Formula  Symmetry  Functional  V/N [Å3/atom]  experimental value
PtK2Se2  Immm, No. 71  r2SCAN+rVV10  26.4  -
Mn7Si3O14  P2_1, No. 4  DFT (r2SCAN)  11.3  -
GaSr2  Pnma, No. 62  r2SCAN+rVV10  35.2  -
Zn2Cu9Sr  I4_1/amd, No. 141  DFT (r2SCAN)  14.0  -
ZnBa2  I4/mmm, No. 139  rev-vdW-DF2  41.4  -
Y2Ge  P-62m  r2SCAN+rVV10  25.6  -
Hf3ZrN2  C2/m  DFT (r2SCAN)  15.7  -
CrScTeO6  P-31c, No. 163  DFT (r2SCAN)  11.2  -
Y2AuSe  Cmcm  DFT (r2SCAN)  24.2  -
cadmium metagermanate ilmenite  R-3, No. 148  DFT (r2SCAN)  11.3  CdGeO3 (C2/c): volume 13.41 Å³/atom (diffraction)
Sc2BiO2  I4/mmm, No. 139  r2SCAN+rVV10  16.9  -
Ga3Ti7Hf3Sb3  P-62m, No. 189  DFT (r2SCAN)  18.4  -
half-Heusler CoZrSb  -  DFT (r2SCAN)  18.6  -
ZnNiLa2  Amm2, No. 38  DFT (r2SCAN)  25.6  -
MgTe3O8  P4_2/m, No. 84  r2SCAN+rVV10  12.1  -
3R-TaS2  R3m  r2SCAN+rVV10  19.6  TaS2 (Fmm2): volume 35.06 Å³/atom (diffraction)